Calculated properties

At the r²SCAN level, CoNb4Si (I422) shows a maximum atomic magnetic moment μ_max of 0.73 μ_B, a saturation magnetisation μ_0M_s of 0.00 T, an absolute value of the spin polarization at EF of 0.00 % and an energy of the lowest non-ferromagnetic order relative to the ferromagnetic state of -9.7 meV per magnetic atom.

According to r2SCANh, BaGe3O9Sn (P-6c2) has a static dielectric constant κ of 9. Measurements on it find a static permittivity of 8.53 (powder, microwave measurement at 14.41 GHz).